Calculated properties

## Ta₄AlTe₄Se₄ (F4̄3m)
PBE results
enthalpy of formation: -0.60 eV/atom

## TaNb₃P₄ (C2), (010) in-plane biaxial strain of +3%
PET-OMAD-S (machine-learned potential) results
E(ε) − E(0): 28.36 meV atom⁻¹
mean in-plane stress σ_∥ (positive = tensile): 9.773 GPa

## tetrataenite (NiFe), P4/mmm symmetry prior to optimization
LDA results
DOS within ~0.2 eV of E_F: 0.614 states/eV per atom
mean Fermi speed: 4.802 10⁵ m/s
DOS spin polarization near E_F: -43.05 %
maximum site-projected spin moment: 2.667 μB
experiment: Fe0.5Ni0.5 (alloy, Fm-3m): ordered moment 2.54 μB (single crystal, for Fe, 300 K, disordered, neutron scattering)

## zinc-blende WN
PW91 results
atomic volume: 12.7 Å3/atom
experiment: WN (P-6m2): volume 10.23 Å³/atom (diffraction)

## Ir₂Ni₂SiGe (P3m1)
PBE results
DOS within ~0.2 eV of E_F: 0.640 states/eV per atom

## LiLaTi₂O₆ (I4̄2m)
PET-OMAD-S (machine-learned potential) results
atomic volume: 11.2 Å3/atom

## GeSi₃C₃Sn (Pm)
PET-OMat-S (machine-learned potential) results
remark: without LO-TO splitting
maximum zone-center phonon frequency (no LO-TO splitting): 788 cm^-1

## Li8GeO6 (P63cm), +1% uniaxial strain along [1-100]
PBEsol results
electron effective mass: 0.61 mₑ

## HfSnSe2Te2, sheet, +3% biaxial strain in its plane
LDA results
DOS within ~0.2 eV of E_F: 0.285 states/eV per atom

## body-centered cubic Sn
r2SCAN results
DOS within ~0.2 eV of E_F: 0.559 states/eV per atom
mean Fermi speed: 15.39 10⁵ m/s
ΔE with respect to the β-tin structure: 118.1 meV atom⁻¹

## Fe₂RhCo (P4/mmm)
PBE results
DOS within ~0.2 eV of E_F: 0.803 states/eV per atom
mean Fermi speed: 2.966 10⁵ m/s
DOS spin polarization near E_F: -65.67 %
maximum site-projected spin moment: 2.953 μB

## Ta2O5 (Pmmn)
PBEsol results
lowest q = 0 optical phonon frequency ν_opt (minus sign if imaginary): 23.19 cm^-1